{"compound": "ThMgSbN", "space_group": "No. 186", "method": "r²SCAN", "remark": "another defect is cheaper", "minimum swap energy ΔE_swap over pairs of unlike atoms [eV]": 3.30}
{"compound": "CuIrTe2", "space_group": "No. 166", "method": "r2SCAN+rVV10", "elastic shear modulus [GPa]": 40, "tensile modulus [GPa]": 101}
{"compound": "Ba4Ir9O27", "space_group": "No. 164", "method": "r²SCAN", "remark": "the magnetic order is undecided", "net magnetic moment μ [Bohr magnetons per atom]": 0.03}
{"compound": "W2Re3O2N8H5", "space_group": "No. 8", "method": "the RPA on parting layers (on PBEsol's orbitals, with r2SCAN+rVV10's spacing and relaxation)", "ACFDT-RPA exfoliation energy E_exf [meV Å⁻²]": 99.0}
{"compound": "ThNiIrGa2", "space_group": "No. 129", "method": "r²SCAN", "energy relative to the most stable decomposition products [meV/atom]": 13, "density of states at the Fermi energy [per eV per atom]": 0.67}
{"compound": "La2MgSnO6", "space_group": "R-3", "method": "r²SCAN", "net magnetic moment μ [Bohr magnetons per atom]": 0.00}
{"compound": "Ba4IrO7(0 1 0) surface", "space_group": "No. 7", "method": "r²SCAN", "E_ads(H) on an anion [eV]": -1.38}
{"compound": "Ni3Sn2Sb", "space_group": "No. 71", "method": "r²SCAN", "B0 [GPa]": 125}
{"compound": "SrGa2O4", "space_group": "I-4", "method": "r²SCAN", "volume per atom [Å³/atom]": 15.0, "expt.": "SrGa2O4 (P21/c): volume = 14.42 Å³/atom (diffraction)"}
{"compound": "KNaCaNbAs3", "space_group": "No. 62", "method": "r²SCAN", "ρ_calc [g/cc]": 3.70, "energy relative to the most stable decomposition products [meV/atom]": 86, "energy of cohesion [eV atom⁻¹]": 3.50}
{"compound": "Ba2CrS4", "space_group": "P21/m", "method": "r²SCAN", "largest atomic magnetic moment [Bohr magnetons]": 1.78, "volume magnetization μ0M [T]": 0.12, "min(E_non-FM) − EFM [meV per magnetic atom]": 2}
{"compound": "rhombohedral BiAlO3(01-12) surface", "space_group": "No. 161", "method": "r²SCAN", "surface energy σ [J/m²]": 0.88}
{"compound": "h-BN", "space_group": "P63/mmc", "method": "r2SCAN+rVV10", "elastic shear modulus [GPa]": 100, "tensile modulus [GPa]": 245, "expt.": "Young's modulus = 84.83 GPa (α, ceramic, 298 K, hot-pressed, parallel to pressing direction); BN (cubic, F-43m): shear modulus = 409 GPa (isotropic average)"}
{"compound": "W3Sb2O12", "space_group": "R32", "method": "r2SCAN+U+rVV10", "elastic shear modulus [GPa]": 34, "tensile modulus [GPa]": 84}
{"compound": "KBa15NpW7O40(0 0 1) surface", "space_group": "No. 8", "method": "r²SCAN", "surface energy σ [J/m²]": 0.45}
{"compound": "PrPa2O6(01-12) surface", "space_group": "No. 164", "method": "r²SCAN", "E_vac − EF [eV]": 2.81}